Calculated properties

cubic ordered LiI0.25Br0.75 in Pm-3m was studied in PET-OMAD-S (machine-learned potential), where its B0 equals 28 GPa.
Within r2SCAN, tetragonal RuCoSi2 in P4/mmm is found to have a density of states within about 0.2 eV of the Fermi energy of 0.427 states/eV per atom and an average Fermi velocity of 4.025 10⁵ m/s.
Within GLLB-SC, rhombohedral CaCAs2 in R-3m is found to have an effective mass of electrons of 1.14 m₀.
Within PBEsol, cubic ZnPt in Pm-3m is found to have a formation energy of -0.52 eV/atom.
Within LDA, cubic Be3ZnSe4 in P-43m is found to have an atomic volume of 17.8 A^3/atom.
Within PBEsol, cubic Ni3Pb in Pm-3m is found to have a B0 of 169 GPa.
Within PBEsol, TiPtAl2 in P3m1 is found to have a frequency of the lowest Γ-point optical mode (negative values denote imaginary frequencies) of 92.41 cm-1.
Within PET-OMAD-S (machine-learned potential), diamond cubic Si is found to have an atomic volume of 20.1 A^3/atom. As measured, it has a volume of 20.02 Å³/atom (300 K, diffraction).
Within HSE03, zinc-blende BP in F-43m is found to have a theoretical smallest direct gap of 4.155 eV. In experiments on BP (F-43m), the smallest direct gap is 4.25 eV (film, photo- and electroreflectance).
Within PBEsol, MgCu2-type SrAl2 in Fd-3m is found to have an atomic volume of 23.0 A^3/atom.
L12 MgAg3 (-2.4% biaxial strain in the (001) plane) was studied in r2SCAN, where its ρλ perpendicular to the c-axis equals 8.772 10⁻¹⁶ Ω m², its c-axis resistivity–mean free path product equals 8.208 10⁻¹⁶ Ω m² and its mean biaxial stress (tension positive) equals -1.679 GPa.
CdZnS2 in P-4m2 (on the lattice of CdZnSe2) was studied in MS2, where its hole effective mass mh* harmonically averaged over directions equals 0.351 m₀.